First-principles data

r2SCAN+rVV10 run on calcium chloride (CaCl2) (Fm-3m) finished: heat of formation = -2.77 eV per atom [observed: CaCl2 (Pnnm): formation enthalpy -795 kJ/mol (298.15 K)]
DFT-HSE06 run on LiAsTeS (P21/m) finished: theoretical direct gap Eg^dir = 0.47 eV
DFT-HSE06 run on ordered Mg0.5Hg0.5I (P-3m1) finished: theoretical direct gap Eg^dir = 3.44 eV
DFT-r2SCAN run on Pt2Y (Cmcm), spin-unpolarized finished: theoretical VBM–CBM gap = 0.00 eV [observed: Pt2Y (C15, Fd-3m): band gap 0 eV (a metal, no gap)]
DFT-PBE run on ReV3B4 (Pmm2) finished: net magnetization = 0.00 Bohr magnetons per atom
DFT-r2SCAN run on TcEuB4 (Cmmm) finished: density = 7.63 g/cc, decomposition energy (negative if stable) = -24 meV/atom, energy of cohesion = 6.03 eV per atom, electronic DOS g(EF) = 0.41 per eV per atom
r2SCAN+D4 run on P2H6O2 (Cmme) finished: net magnetization = 0.00 Bohr magnetons per atom
r2SCAN+U run on V3Ba2Rb2F12 (R-3m) (remark: the magnetic order is undecided) finished: highest magnetic moment on any atom = 2.26 μB, μ_0M_s = 0.12 T, energy of the lowest non-ferromagnetic order relative to the ferromagnetic state = -20 meV per magnetic atom
DFT-PBE run on Ir3Lu (P63/mmc) finished: G = 63.3 GPa, elastic modulus = 173 GPa
DFT-r2SCAN run on Co2ZnO3 (Cc) finished: density = 5.47 g/cc, decomposition energy (negative if stable) = 79 meV/atom, energy of cohesion = 4.51 eV per atom
r2SCAN+D4 run on AgI (P63/mmc) finished: volume per atom = 34.9 Å3/atom [observed: AgI (P6mm): volume 34.45 Å³/atom (diffraction)]
DFT-r2SCAN run on VCoO4 (Cmcm), element: Li finished: average lithium insertion voltage = 3.34 V, theoretical specific capacity for lithium insertion = 148 mAh/g